DFT results

formula  space group  case  functional  calculated band gap [eV]  observed
SnSi<sub>2</sub>O<sub>6</sub>  C2, no. 5  under biaxial strain of -1.5% in the (001) plane  optB88-vdW  3.3  -
antimony sulfide (Sb<sub>2</sub>S<sub>3</sub>)  R-3m, no. 166  -  DFT-HSE06  0.6  Sb2S3 (antimonite, Pnma): band gap = 1.7 eV
RuO4  C2/c  -1.6% uniaxial strain along [001]  r2SCAN+D3(BJ)  2.5  -
Zn<sub>4</sub>P<sub>2</sub>S  P4/mmm, no. 123  in the Zn<sub>4</sub>As<sub>2</sub>S lattice  DFT-PBE  0.0  -
AlNbO4  P-4m2  at 10 GPa  DFT-PBEsol  2.3  -
silica (SiO<sub>2</sub>)  C222<sub>1</sub>, no. 20  +3% strain applied along the [001] axis  LAK  5.9  unstrained SiO2 (amorphous, fused silica): band gap = 9.0 eV (298 K)
La2YAlO6  Amm2  -  B3LYP  4.7  -
ordered Sc<sub>0.5</sub>In<sub>0.5</sub>N  R-3m, no. 166  under biaxial strain of +2.4% in the (0001) plane  DFT-HSE06  3.1  -
InGa2AlO6  R3  R3 order with 23% unlike pairs  PBE0@PBE  5.0  -
ordered Sc<sub>0.25</sub>In<sub>0.5</sub>Ga<sub>0.25</sub>N  P3m1, no. 156  7.5 GPa  DFT-HSE06  2.0  -
Sn<sub>2</sub>ZnS<sub>3</sub>  P3m1, no. 156  -  DFT-HSE06  1.7  -
HfZrO4  Cmmm  +6.75% shear strain between [100] and [010]  GW (G0W0 from PBE)  5.1  -
Lu<sub>6</sub>ZnInC<sub>2</sub>  P4/mmm, no. 123  +2.25% [001]/[110] shear strain  SCAN  0.0  -
InGaO<sub>3</sub>  Cm, no. 8  -2% strain applied along the [010] axis  DFT-r2SCAN  1.9  unstrained InGaO3 (β-Ga2O3 type, C2/m): band gap = 3.3 eV (approximate)
AlB<sub>3</sub>N<sub>3</sub>P  Pmm2, no. 25  1.5 GPa  PBE+D3(BJ)  1.2  -
calcium telluride (CaTe)  P6<sub>3</sub>/mmc, no. 194  -  DFT-HSE06  2.4  CaTe (Fm-3m): optical gap = 4.1 eV
CaLa<sub>2</sub>TiO<sub>6</sub>  P2<sub>1</sub>/c, no. 14  -0.75% strain applied along the [010] axis  DFT (LDA)  3.3  -
wurtzite silicon carbide  -  -0.5% strain applied along the [0001] axis  DFT-PBEsol  2.2  unstrained SiC (2H, P63mc): band gap = 3.2 eV
BiRuO<sub>3</sub>  R3c, no. 161  under biaxial strain of -1.5% in the (0001) plane  DFT-PBEsol  0.0  -
CuIn4  I4/mmm  +1% uniaxial strain along [001]  DFT-PBE  0.0  -
AuInI<sub>4</sub>  C2/m, no. 12  4 GPa  BLYP+D3  0.0  -
LaTaO4  Cmc21  -  WC  3.3  -
Sn2Ge3Si3  Cm  +2.4% uniaxial strain along [100], other dimensions held  DFT (LDA)  0.0  -
cubic diamond (carbon)  -  -  HSEsol  5.2  band gap = 5.5 eV (diamond)